Simulation summary

beta-MoSi2 (P6222) (+1.2% biaxial strain in the (10-10) plane) was studied in BLYP (remark: doubtful: the gap is so narrow that the bands may be crossed or inverted), where its theoretical direct band gap equals 0.526 eV.
trigonal In2NP (P3m1) (P = 0.5 GPa) was studied in PBE0, where its theoretical direct band gap equals 0.411 eV.
rhombohedral AlB4N5 (R3m) ((0001) biaxial strain, ε = -0.5%) was studied in HSE, where its theoretical direct band gap equals 5.456 eV.
Within PBEsol+D3(BJ), monoclinic Ba2Bi2O2S3 (C2/m) (-2.25% (100) biaxial strain, out-of-plane dimension fixed) is found to have a theoretical direct band gap of 1.717 eV.
InGa2Al3As6 (P3m1) (+4.5% biaxial strain in the (0001) plane, other dimensions held) was studied in r²SCAN, where its theoretical direct band gap equals 0.601 eV.
Within r²SCAN, orthorhombic S (Cmcm) (P = 8 GPa) is found to have a theoretical direct band gap of 1.084 eV.
monoclinic ordered As2Se1.5Te1.5 (Cm) was studied in evGW@r2SCAN, where its theoretical direct band gap equals 0.750 eV.
When unstrained CaMoO4 (tetragonal scheelite, I41/a) is measured, the band gap is 3.79 eV (powder, UV-vis diffuse reflectance). scheelite-type CaMoO4 (I41/a) (-1% biaxial strain in the (001) plane) was studied in HSE, where its theoretical direct band gap equals 4.887 eV.
Ag8SF6 (R-3) (+1.5% biaxial strain in the (10-10) plane, other dimensions held) was studied in GGA-PBEsol (remark: doubtful: the gap is so narrow that the bands may be crossed or inverted), where its theoretical direct band gap equals 0.259 eV.
RaAuSeF (P4/nmm) was studied in B1WC, where its theoretical direct band gap equals 1.111 eV.
Within vdW-DF-C09, trigonal BaP2S8Ti (P-3) ((0001) biaxial strain, ε = +4.5%) is found to have a theoretical direct band gap of 0.873 eV.
In the lab, SrAl4O7 (C2/c) shows an optical gap of 5.11 eV (powder, doped with 15% Dy3+, combustion synthesis, UV absorption). Within r2SCAN+D3(BJ), SrAl4O7 (C2/c) is found to have a theoretical direct band gap of 4.476 eV.